Simulation summary

At the DFT-PBEsol level, ordered PbS0.75Se0.25 (No. 123) shows a bulk modulus of 58 GPa.

At the DFT-HSE06 level, NiAs-type IrSb (uniaxially strained by +1.2% along [1-100]) (remark: without LO-TO splitting) shows a highest zone-center phonon frequency of 190 cm-1.

According to DFT-HSE06, BaSr2Pb3Se5S (P1) has a mean distance from Se to its 6 nearest neighbours of 3.141 Å.

At the DFT-r2SCAN level, GaPS2Se2 (No. 1) (remark: without LO-TO splitting) shows a highest zone-center phonon frequency of 520 cm-1.

At the HISS level, Nd3SiN (No. 221) shows a calculated band gap of 0.0 eV.

According to DFT-PBEsol, Ti2N2O (No. 36) has a bulk modulus of 103 GPa.

According to DFT-r2SCAN, Ag2Sc3Mg (No. 123) (keeping the MgSc3Pd2 lattice) (remark: without LO-TO splitting) has a highest zone-center phonon frequency of 296 cm-1.

At the r2SCAN+D3(BJ)-ATM level, In7PAs6 (No. 160) (P = 2 GPa) shows a calculated band gap of 0.4 eV.

At the r2SCAN+D4 level, Li2RbPSe2S2 (Fmm2) shows a mean electron effective mass of 0.61 m_e.

At the DFT-r2SCAN level, GaYH6 (No. 166) (-1% biaxial strain parallel to (0001)) shows a lattice constant a of 4.247 Å, a lattice constant c of 12.93 Å, a density of 4.064 g/cm³, a mean distance to the nearest neighbour of 1.793 Å, a shortest distance from Ga to its first shell of neighbours of 1.709 Å and a longest distance from Ga to its first shell of neighbours of 1.709 Å.

At the SevenNet-l3i5 (machine-learned potential) level, ZrPt2Ni (P4/mmm) shows a lowest optical phonon at the zone centre (negative if imaginary) of 86.84 cm⁻¹.

According to HISS, AlInHg2Cl4 (No. 8) has a calculated smallest direct gap of 1.224 eV.

At the RPA@r2SCAN level, Zn2MgF6 (No. 162) shows a formation energy of -3.0 eV/atom.

According to DFT-r2SCAN, ordered Si0.3Ge0.7 (No. 160) (+1% biaxial strain parallel to (0001)) (remark: without LO-TO splitting) has a highest zone-center phonon frequency of 464 cm-1.

According to PET-OMat-S (machine-learned potential), Sn4CaSe3S2 (No. 8) has a lowest optical phonon at the zone centre (negative if imaginary) of -82.02 cm⁻¹.

At the optB86b-vdW level, Si6CSn3Ge2 (No. 5) shows a density of states within about 0.4 eV of the Fermi level of 0.104 states/eV per atom.

According to DFT-HSE06, CaMnS2O8 (C2/m) (remark: without LO-TO splitting) has a highest zone-center phonon frequency of 1268 cm-1.

At the DFT-PBEsol level, Zr2AuAg (P4mm) shows a phonon-limited resistivity at 300 K of 15 μΩ cm.

According to DD-r2SCANH, Zn2HgBeTe4 (No. 115) has a calculated smallest direct gap of 1.905 eV.

According to DFT-HSE06, ZrCu2Te3 (No. 12) has a volume of 26 Å³/atom.

According to DFT (LDA), PdSe2Br2Cl4 (P-1) has a mean electron effective mass of 1.23 m_e.

At the DFT-PBEsol level, NiRh2V (No. 123) (keeping the TiRh2Ni lattice) (remark: without LO-TO splitting) shows a highest zone-center phonon frequency of 239 cm-1.

At the PET-OMat-S+D3(BJ) (machine-learned potential) level, Cd2KCsAs2 (No. 164) shows an elastic constant C44 of 13.05 GPa, a Poisson's ratio (Hill average) of 0.232, a longitudinal speed of sound in a polycrystal of 3.254 km/s, a transverse speed of sound in a polycrystal of 1.922 km/s and an elastic Debye temperature of 199.7 K.

According to PET-OMAD-S (machine-learned potential), strontium gallium tantalate (Sr2GaTaO6) (No. 12) has a volume of 12 Å³/atom. Experimentally, Sr2GaTaO6 (I4/m) has a volume of 12.27 Å³/atom (298 K, diffraction).

At the r2SCAN+D4 level, ordered ZnSe0.5Te0.5 (No. 115) shows a calculated smallest direct gap of 1.476 eV. Measurements on ZnSe0.5Te0.5 (alloy, F-43m) find a band gap of 2.3 eV.

According to r2SCAN+D3(BJ), ordered Zr0.5Ti0.5Te2 (No. 10) (uniaxially strained by -3% along [001]) (remark: doubtful) has a density of states within about 0.2 eV of the Fermi level of 0.305 states/eV per atom.

At the DFT-r2SCAN level, Ti4SbN2S (P-6m2) (on the lattice of Ti4AsN2S) shows a phonon-limited resistivity at 300 K of 20 μΩ cm.

At the rVV10 level, VNb3S10 (No. 6) (remark: doubtful: the gap is so narrow that the bands may be inverted) shows a mean electron effective mass of 0.38 m_e.

According to DFT-r2SCAN, Cd3Mg2S2Te3 (No. 44) (remark: without LO-TO splitting) has a highest zone-center phonon frequency of 339 cm-1.

At the DFT-r2SCAN level, InBSb2 (P-4m2) (+1% uniaxial strain along [100]) shows a lowest optical phonon at the zone centre (negative if imaginary) of 27.68 cm⁻¹.

According to DFT-r2SCAN, ordered Cd0.875Zn0.125Se (No. 156) has a formation energy of -0.8 eV/atom.

According to MACE-MPA-0 (machine-learned potential), AlCdCuS3 (No. 8) (+2% biaxial strain parallel to (001)) has a volume of 21 Å³/atom.